CaCrP2O7 (space group #2) by MVS (remark: not the ground state) → maximum atom-resolved spin moment 3.749 μ_B
FrMnBr3 (space group P63/mmc) by r2SCAN (remark: not the ground state) → maximum atom-resolved spin moment 4.602 μ_B
MgCoCrS4 (space group #74) by r2SCAN → maximum atom-resolved spin moment 2.735 μ_B
Ag3MnF7 (space group #8), (0 1 0) slab, 10.6 Å film by HSE06 → maximum atom-resolved spin moment 2.698 μ_B
MgV2HfO6 (space group #146) by r2SCAN-L → maximum atom-resolved spin moment 1.858 μ_B
double perovskite Sc2MnNiO6 by r2SCAN (remark: not the ground state) → maximum atom-resolved spin moment 2.695 μ_B
kaliochalcite (KH3Cu2S2O10) by AM05 → maximum atom-resolved spin moment 0.599 μ_B
Ba2CuF6 (space group #64) by r2SCAN0 → maximum atom-resolved spin moment 0.836 μ_B
FePd2Zn, (110)-oriented slab, about 8 Å thick, with In for the outermost Zn by r2SCAN → maximum atom-resolved spin moment 3.304 μ_B
CrGaSe3 (space group #2) by r2SCAN → maximum atom-resolved spin moment 3.046 μ_B
Sr2FeTaO6 (space group #14), (0 1 0) slab, 8.4 Å film by PBEsol (remark: not the ground state) → maximum atom-resolved spin moment 3.798 μ_B
CrSeI (space group Pmmn) by r2SCAN+rVV10+SOC → maximum atom-resolved spin moment 3.157 μ_B, largest magnitude of the atomic orbital moment μ_L 0.021 μ_B
Ba2V3O9 (space group #4), vanadium-site Cr (Cr_V) (site 3 of 3), 1 in 6 by r2SCAN+rVV10 (remark: doubtful: differences from other cells or methods may come from unequal k-meshes, smearings or other settings) → maximum atom-resolved spin moment 2.423 μ_B
SrVZnF6 (space group #149), (11-20) slab, 8.1 Å film by r2SCAN → maximum atom-resolved spin moment 2.425 μ_B
scheelite HoVO4, (0 0 1) slab, 11.1 Å film by PBEsol → maximum atom-resolved spin moment 3.877 μ_B
TlCoCl3 (space group #194) by r2SCAN → maximum atom-resolved spin moment 2.616 μ_B
ordered ScTa0.5Nb0.5O4 (space group #5), O-site N (NO) (site 4 of 4), 1 in 32 by PBEsol (remark: doubtful: this method may have relaxed the cell to another structure than the given one) → maximum atom-resolved spin moment 0.426 μ_B
CuRhF6 (space group #163) by AM05 → maximum atom-resolved spin moment 0.727 μ_B
Sc2CoGa, (110)-oriented slab, about 9 Å thick, with Ru for the outermost Ga by HSEsol (remark: doubtful) → maximum atom-resolved spin moment 1.794 μ_B
ErAgTe2 (space group #113), (0 0 1) slab, 9.4 Å film by r2SCAN (remark: doubtful: the cell isn't fully relaxed) → maximum atom-resolved spin moment 2.899 μ_B
trirutile WV2O6 by HSE03 → maximum atom-resolved spin moment 1.625 μ_B [experiment: ordered moment 0.9 μB (for V, neutron powder diffraction)]
AgCuF6 (space group #149) by r2SCAN → maximum atom-resolved spin moment 1.058 μ_B
perovskite MnTiO3, (0 0 1) slab, 10.2 Å film by PBEsol (remark: not the ground state) → maximum atom-resolved spin moment 3.953 μ_B
TaNb2MoS8 (space group #187), neutral Nb self-interstitial (Nb_i), 48-atom cell by r2SCAN+D3(BJ) → maximum atom-resolved spin moment 0.509 μ_B